DFT results

compound	symmetry	case	method	remark	result	experiment
ordered W<sub>0.5</sub>Mo<sub>0.5</sub>S<sub>2</sub>	#35	two-dimensional (2D) nanosheet, layer count 4	rVV10	-	cleaving energy 0.46 J m⁻²	-
CaAu<sub>8</sub>Al<sub>4</sub>	#12	Si<sub>Al</sub>, 1 out of 8	PET-MAD-S 1.6 (machine-learned potential)	-	ΔE<sub>sub</sub> 1.22 eV	-
WC-type niobium mononitride	-	-	r2SCAN	-	density of electronic states g(E) within roughly 0.4 eV on either side of the Fermi level 0.123 states/eV per atom	-
ZrGe (zirconium monogermanide)	#15	-	r2SCAN	-	atomic volume 18.8 A^3/atom	-
Ag<sub>2</sub>SeO<sub>4</sub> (silver(I) selenate)	#70	(001) slab, 6.3 Å thick	HISS	-	calculated bandgap 4.04 eV	-
UCuSb	#194	Zr<sub>U</sub>, 1 out of 12	PET-OMat-S (machine-learned potential)	-	ΔE<sub>sub</sub> -0.44 eV	-
CoCuSn3	P63mc	-	MACE-MPA-0 (machine-learned potential)	-	bulk modulus B 79 GPa	-
Rh<sub>2</sub>Ge	-	(100)-oriented slab, thickness t ≈ 11 Å	LDA	-	density of electronic states g(E) within roughly 0.2 eV on either side of the Fermi level 0.883 states/eV per atom	-
LaY3S6	P21/m	(010) surface, 6.0 Å film	PET-OMAD-S (machine-learned potential)	-	surface energy σ 0.83 J m⁻²	-
Zr<sub>2</sub>VTe<sub>6</sub>	#12	-	rVV10	-	lattice constant a 15.05 Å; b lattice parameter 3.929 Å; lattice parameter c 9.565 Å; density ρ 6.166 g/cm³; mean distance to the closest neighbouring atom 2.854 Å; interaxial angle β in the conventional cell 107.9 °	-
Sr<sub>2</sub>AlBiO<sub>6</sub>	#14	Sn<sub>Al</sub>, 1 out of 4	r2SCAN	-	lattice constant a 5.704 Å; b lattice parameter 5.691 Å; lattice parameter c 9.852 Å; mean dopant–neighbour distance over the 6 closest atoms 2.031 Å; ΔV<sub>atom</sub>/V<sub>atom</sub> 4.115 %	-
D022 Pd<sub>3</sub>In	-	Ni<sub>Pd</sub> (site 1 of 2), 1 out of 24	PBEsol	-	ΔE<sub>sub</sub> 0.56 eV	-
LiH<sub>3</sub>NI	#4	neutral V<sub>H</sub> (site 3 of 3), periodic cell with 24 atoms	TASK	doubtful: differences from other cells or methods may come from unequal k-meshes, smearings or other settings	largest single-site spin moment (m<sub>max</sub>) 0.694 μ_B	-
ordered Hg<sub>0.25</sub>Zn<sub>0.75</sub>S<sub>0.75</sub>Te<sub>0.25</sub>	#8	neutral V<sub>Hg</sub>, 32-atom supercell, elemental reference states	MACE-MPA-0 (machine-learned potential)	-	E<sub>form</sub> 0.11 eV	-
Sr<sub>2</sub>Ag	#12	(001) slab, 7.5 Å thick	BEEF-vdW	doubtful: it includes the strain energy of another functional's geometry	surface energy σ 0.47 J m⁻²	-
PdNi<sub>2</sub>Si<sub>3</sub>	#99	Sb<sub>Si</sub> (site 1 of 6), 1 out of 24	r2SCAN	-	lattice constant a 3.223 Å; lattice parameter c 14.55 Å; mean dopant–neighbour distance over the 10 closest atoms 2.702 Å; ΔV<sub>atom</sub>/V<sub>atom</sub> 2.104 %	-
YScAlInN<sub>4</sub>	#10	-	PBEsol	-	static dielectric constant κ 38.1	-
Rb<sub>2</sub>K<sub>2</sub>CdP<sub>2</sub>	#166	(11-20) slab, 11.6 Å thick	r²SCAN+D3(BJ)	-	surface energy σ 0.34 J m⁻²	-
Sr<sub>2</sub>SbBr	#141	(101) slab, 17.5 Å thick	PBEsol	-	surface energy σ 0.40 J m⁻²	-
hcp copper	-	-	r2SCAN	-	atomic volume 11.5 A^3/atom	Cu (Fm-3m): volume = 11.49 Å³/atom (180 K, diffraction)
Sc<sub>5</sub>Ru<sub>4</sub>Ga	#123	(110) slab, 9.1 Å thick	PBEsol	-	electron work function 4.06 eV	-
AgCu<sub>6</sub>	#71	(100) slab, 6.6 Å thick	PBEsol	-	electron work function 4.42 eV	-
Sr4CaO5	I4/m	(110) surface, 16.9 Å film	HISS	-	calculated bandgap 3.89 eV	-
BaAgBiS3	P21/m	neutral Ag vacancy, 24-atom cell, from the pure elements	r2SCAN	-	E<sub>form</sub> 0.86 eV	-